DFT results

r2SCAN meta-GGA predicts that monoclinic KNa2Pb3Mg3In3Se12 in No. 10 has a net spin moment of 0.00 μB/atom.

HSE06 hybrid DFT gives KLuMg6S8 in R-3m a theoretical energy band gap of 3.84 eV.

r2SCAN, of the electrons alone, at long wavelengths predicts that wurtzite MgO in P63mc has a refractive index anisotropy (Δn) of 0.025 and a n of 1.679. In experiments on MgO (Fm-3m), the refractive index is 1.736 (visible spectrum).

r2SCAN meta-GGA predicts that a (011) slab of monoclinic Ti3Pt3GaGeSi in No. 8 has a surface formation energy of 1.69 J m⁻².

r2SCAN+rVV10 predicts that a (10-1) slab of triclinic SiPF7 in No. 1 has a surface formation energy of 0.09 J m⁻².

r2SCANh gives monoclinic BaSe2 in No. 15 a volume per atom of 33.7 A^3/atom. In the lab, BaSe2 (C2/c) shows a volume of 33.10 Å³/atom (diffraction).

r2SCAN meta-GGA predicts that monoclinic B3O2F5 in No. 14 has a crystal density of 2.24 g cm⁻³, an E_compound − E_competing phases of 8 meV atom⁻¹ and a cohesive energy (E_coh) of 5.71 eV/atom.

r2SCAN meta-GGA predicts that orthorhombic InGa12AlN14 in No. 26 has a net spin moment of 0.00 μB/atom.

r2SCAN+U with the gap of HSE06, with independent particles predicts that triclinic CrTi2V2O8 in No. 1 has an imaginary part of the film's refractive index at 193 nm of 1.04 and a film refractive index at 193 nm of 2.41.

r2SCAN meta-GGA predicts that triclinic Li2Y2MgHfZr3N8 in No. 1 has a volume per atom of 13.3 A^3/atom.

r2SCAN meta-GGA predicts that a (100) slab of orthorhombic CoRu2B in No. 62 has a work function φ of 4.75 eV.

r2SCAN meta-GGA predicts that tetragonal HfZrPt2Ge2 in No. 115 has a net spin moment of 0.00 μB/atom.

r2SCAN+rVV10 gives orthorhombic InGa2N3 in No. 44 a net spin moment of 0.00 μB/atom.

HSE06 hybrid DFT gives chalcopyrite MgSiAs2 in I-42d a volume per atom of 23.4 A^3/atom.

r2SCAN meta-GGA gives NaSiB3 in R-3m a bulk modulus K of 112 GPa.

HSE06 hybrid DFT gives rhombohedral Bi2Te3 in No. 166 a HSE06 Fermi surface complexity factor for electrons of 8.4, a smallest principal electron effective mass (HSE06) of 0.09 m_0, a largest principal electron effective mass (HSE06) of 0.31 m_0, a minimum vertical separation between the two lowest conduction bands near the CBM (HSE06) of 0.47 eV, an assured HSE06 conduction-band complexity factor of 8.4 and an assured electron density-of-states effective mass (HSE06) of 0.50 m_0.